Computed values

crystal; space group; case; theory; incompressibility [GPa]; measured
β-potassium ditelluride; -; -; r2SCAN+rVV10; 15; -
gadolinium bismuth aluminum oxide (GdBiAl2O6); R3; -; r²SCAN; 173; -
copper magnesium vanadium oxide (CuMgVO4); Cmcm; -; r²SCAN; 130; -
ZrTiBe4 intermetallic; F-43m; -; r²SCAN; 116; -
GdAu3; Pm-3m; -; r²SCAN; 104; -
WRh6Pt2Zn; P4/mmm; -; r²SCAN; 262; -
europium rhodium hydride (EuRhH3); Pm-3m; -; r²SCAN; 112; -
CsNbO3; C2/m; -; r²SCAN; 65; -
zirconium monotelluride; P6_3/mmc; -; r²SCAN; 100; -
lutetium titanium tantalum boride (LuTiTaB6); P6mm; no spin; r²SCAN; 248; -
calcium plumbate; Pbam; -; r2SCAN+rVV10; 122; -
YBeB; P63/mmc; -; r²SCAN; 114; -
Hf4Ni7Ga4 intermetallic; P-43m; -; PBE; 151; -
scandium nickel beryllium silicide (Sc4Ni3Be3Si2); Amm2; -; PBE; 123; -
rubidium calcium tantalate; P4/mmm; -; r²SCAN; 103; -
nickel iron nitride (NiFeN); P4/mmm; -; r²SCAN; 199; -
cobalt aluminum oxide (CoAlO3); R32; -; r2SCAN+U; 265; -
As2 Ni1 O6; P-31m; -; r2SCAN+U; 175; -
actinium fluoride; P6_3/mmc; -; r²SCAN; 110; -
TiCuGa intermetallic; P6_3/mmc; no spin; r²SCAN; 138; -
SrCoIn5 intermetallic; P4/mmm; -; r²SCAN; 56; -
TiCuSn intermetallic; P6_3/mmc; -; r²SCAN; 119; -
NaMgF3; Cmcm; -; r²SCAN; 72; bulk modulus = 54 GPa (powder, high-pressure XRD equation of state extrapolated to zero pressure)
lanthanum cobalt iridium oxide (La2CoIrO6); P2_1/c; -; r2SCAN+U; 171; -